Calculations on ordered CdS0.25Se0.5Te0.25 (P3m1) ((0001)-plane biaxial strain: -0.75%) with DFT-PBE yield a strain energy per atom of 0.931 meV per atom and an average in-plane normal stress (+ tensile, − compressive) of -0.571 GPa. Calculations on Ge5Si3 (P3m1) (+0.8% uniaxial strain along [1-100]) with Tersoff (force field) yield a volume per atom of 21.7 Å³/atom. Calculations on Ti2W2Cu (Cm) with MACE-MPA-0 (machine-learned potential) yield a ΔEf of 0.07 eV atom⁻¹. With DFT (LDA), we obtain for TiSi3O8 (R-3m) (-2.25% biaxial strain in the (11-20) plane) an orientationally averaged effective hole mass (harmonic average) of 1.454 m₀. With PW91, we obtain for cubic SrTiO3 (Pm-3m) (under uniaxial strain of +1% in the [110] direction) an orientationally averaged effective hole mass (harmonic average) of 1.184 m₀, a strain energy per atom of 0.937 meV per atom and a σ (uniaxial, tension positive) of 2.651 GPa. Calculations on ordered Mg0.8Zn0.2O (R-3m) with DFT-PBEsol (remark: doubtful: it includes the strain energy of another functional's geometry) yield a ΔEf of -2.53 eV atom⁻¹. Calculations on CdZn3S2Se2 (P3m1) (-3.6% biaxial strain in the (0001) plane, other dimensions held) with HSE06@PBE yield a theoretical minimum direct energy gap of 1.604 eV. Calculations on Li3BiO4 (Pmn21) with DFT-PBEsol yield an electron band mass of 0.49 m₀. With DFT-PBE, we obtain for AlB2N3 (Cmc21) (+1.6% biaxial strain in the (010) plane) an orientationally averaged effective hole mass (harmonic average) of 1.050 m₀, a strain energy per atom of 6.033 meV per atom and an average in-plane normal stress (+ tensile, − compressive) of 8.279 GPa. With DFT-r2SCAN, we obtain for B1 AlN ((111) biaxial strain, ε∥ = +1.6%, ε⊥ = 0) (remark: without LO-TO splitting) a top zone-centre optical mode of 437 cm-1. Experiment gives AlN (F-43m) a highest zone-centre phonon of 646 cm⁻¹ (film, infrared spectroscopic ellipsometry). Calculations on YLu2ScO6 (R3) ((11-20) biaxial strain, ε∥ = +1%, ε⊥ = 0) with PET-OMat-S (machine-learned potential) yield a strain energy per atom of 2.525 meV per atom and an average in-plane normal stress (+ tensile, − compressive) of 2.777 GPa. With DFT-PBEsol, we obtain for Zn2PCl (P-6m2) a ΔEf of -0.28 eV atom⁻¹. With DFT-PBE, we obtain for FeIrP (Amm2) (-3% biaxial strain in the (001) plane) a maximum site-projected spin moment of 2.367 Bohr magnetons, a strain energy per atom of 17.49 meV per atom and an average in-plane normal stress (+ tensile, − compressive) of -7.300 GPa. Calculations on MnAs2O6 (P-31m) with r2SCAN+rVV10 yield a magnetization M of 0.56 μ_B/atom. Calculations on TiAl (P-6m2) (+1% biaxial strain in the (0001) plane) with LAK yield an average DOS within approximately ±0.2 eV of the Fermi level of 1.133 states/eV per atom, an average Fermi velocity of 3.215 10⁵ m/s, a strain energy per atom of 2.313 meV per atom and an average in-plane normal stress (+ tensile, − compressive) of 2.090 GPa. With PBE+D3(BJ), we obtain for Mo3ReS4Se4 (Pm) (+1.2% biaxial strain in the (001) plane) a theoretical VBM–CBM gap of 0.00 eV. With DFT (LDA), we obtain for Ni7Ge2Si2 (P3m1) a ΔEf of -0.42 eV atom⁻¹. Calculations on ordered Ga0.5In0.5As0.5Sb0.5 (P3m1) with DFT-PBEsol yield a ΔEf of -0.15 eV atom⁻¹. With MACE-MPA-0 (machine-learned potential), we obtain for RuTiV2O8 (Cm) a volume per atom of 12.3 Å³/atom. With DFT-PBE, we obtain for In4N3As (Amm2) ((010)-plane biaxial strain: -2%) an average DOS within approximately ±0.2 eV of the Fermi level of 0.123 states/eV per atom, a strain energy per atom of 7.216 meV per atom and an average in-plane normal stress (+ tensile, − compressive) of -2.943 GPa. Calculations on Fe2OS (R3m) with DFT-PBE yield an average Fermi velocity of 1.423 10⁵ m/s and a maximum site-projected spin moment of 3.089 Bohr magnetons. With PW91, we obtain for a freestanding sheet of VPtS2Se2 an average DOS within approximately ±0.2 eV of the Fermi level of 0.382 states/eV per atom, a DOS spin polarization near EF of 78.38 % and a maximum site-projected spin moment of 1.367 Bohr magnetons. Calculations on La2In2N3F3 (Pm) with DFT-PBEsol yield an orientationally averaged effective hole mass (harmonic average) of 2.604 m₀. Calculations on alpha-quartz SiO2 (P3221) (under uniaxial strain of +1.5% in the [1-100] direction) with DFT-PBEsol (remark: without LO-TO splitting) yield a top zone-centre optical mode of 1144 cm-1. Measurements on unstrained SiO2 (P3221) find a highest zone-centre phonon of 1157 cm⁻¹ (1.5 K, infrared reflectivity fit). With DFT-PBE, we obtain for beta-LiAl (Fd-3m) a lattice constant a of 6.366 Å, a volumetric mass density of 1.746 g/cc and a ⟨dNN⟩ of 2.757 Å. As measured, it has a = 6.37 Å (δ, cubic) and a density of 1.725 g/cm³ (δ, cubic). With WC, we obtain for Hg3S2Te (I-4m2) a lowest q = 0 optical phonon frequency ν_opt (minus sign if imaginary) of 22.17 cm-1. Calculations on HfZrSnS6 (P3m1) (on the lattice of HfZrSnSe6) with PBE+D3(BJ) yield a ⟨dNN⟩ of 2.594 Å and an average distance from the S site to its 3 nearest neighbors of 2.594 Å. With PET-OMat-S (machine-learned potential), we obtain for fluorite-type PtSn2 ((001)-plane biaxial strain: -1.6%) a strain energy per atom of 3.065 meV per atom and an average in-plane normal stress (+ tensile, − compressive) of -1.436 GPa. Calculations on ordered Sn0.5Si0.5O2 (R-3m) (pressure: 2 GPa) with r2SCAN+rVV10 (remark: doubtful) yield an orientationally averaged effective hole mass (harmonic average) of 3.724 m₀. With DFT-PBEsol, we obtain for ordered PdNiGe0.5Si1.5 (Pm) ((001)-plane biaxial strain: +0.5%) an average DOS within approximately ±0.2 eV of the Fermi level of 0.321 states/eV per atom, a strain energy per atom of 0.479 meV per atom and an average in-plane normal stress (+ tensile, − compressive) of 1.211 GPa. With GW (G₀W₀@PBE), we obtain for CaPbF4 (R-3m) a theoretical minimum direct energy gap of 7.365 eV. With WC, we obtain for B2 VRu an average DOS within approximately ±0.2 eV of the Fermi level of 1.471 states/eV per atom and an average Fermi velocity of 3.284 10⁵ m/s.